Computed values

Within PBEsol+D3(BJ), orthorhombic CO$_{6}$Sn$_{2}$ (C222, orthorhombic) is found to have a calculated minimum vertical band gap of 1.785 eV.
Experiment gives unstrained Ga2O3 (α (corundum), R-3c) a smallest direct gap of 5.3 eV. alpha-Ga2O3 (R-3c) (+3% shear strain between [0001] and [1-100]) was studied in HSE06@PBE, where its calculated minimum vertical band gap equals 4.582 eV.
Within HSE06@PBE, cubic CdGa$_{4}$MgO$_{8}$ (F$\bar{4}$3m, cubic) (+2% [110] uniaxial strain) is found to have a calculated minimum vertical band gap of 3.776 eV.
Within PW91, rhombohedral AlN$_{5}$Sc$_{4}$ (R$\bar{3}$m, rhombohedral) is found to have a calculated minimum vertical band gap of 1.303 eV.
Within HSE06@PBE, MgCdSSe (Pmm2) (-1% uniaxial strain along [010]) is found to have a calculated minimum vertical band gap of 2.579 eV.
Within PBE0, tetragonal BaHfO$_{2}$S (P4/mmm, tetragonal) is found to have a calculated minimum vertical band gap of 4.259 eV.
cubic F$_{12}$Mg$_{4}$NaRb$_{3}$ (Im$\bar{3}$m, cubic) was studied in PBEsol, where its calculated minimum vertical band gap equals 6.497 eV.
Within PBE, tetragonal Ba$_{3}$In$_{2}$O$_{6}$ (I4/mmm, tetragonal) is found to have a calculated minimum vertical band gap of 1.533 eV.
Within LDA, a free-standing 2D crystal of HfSe$_{2}$ is found to have a calculated minimum vertical band gap of 1.322 eV.
rock salt MgS was studied in PBE, where its calculated minimum vertical band gap equals 3.619 eV.
Within PW91, tetragonal HfO$_{4}$Zr (P$\bar{4}$m2, tetragonal) (+0.8% [001] uniaxial strain) is found to have a calculated minimum vertical band gap of 4.406 eV.
Within PBEsol, monoclinic AuBr$_{2}$ClCs (Cm, monoclinic) (-1% equibiaxial strain in (100)) is found to have a calculated minimum vertical band gap of 0.247 eV.
Within GW (G0W0 from PBEsol), orthorhombic GeO$_{6}$Zr$_{2}$ (C222, orthorhombic) is found to have a calculated minimum vertical band gap of 6.718 eV.
In experiments on AlLaO3 (R-3c) at ambient pressure, the band gap is 5.6 eV (single crystal, optical measurement). cubic AlLaO$_{3}$ (Pm$\bar{3}$m, cubic) (at 12 GPa) was studied in GW (G0W0 from PBE), where its calculated minimum vertical band gap equals 5.032 eV.
trigonal Bi$_{2}$Pb$_{2}$Se$_{5}$ (P$\bar{3}$m1, trigonal) (+2% equibiaxial strain in (0001)) was studied in HSE06@PBE, where its calculated minimum vertical band gap equals 0.729 eV.
In the lab, unstrained O2Sn (P42/mnm) shows a band gap of 3.59 eV. anatase-type O$_{2}$Sn (+1.2% equibiaxial strain in (001)) was studied in HSE06@PBE, where its calculated minimum vertical band gap equals 3.631 eV.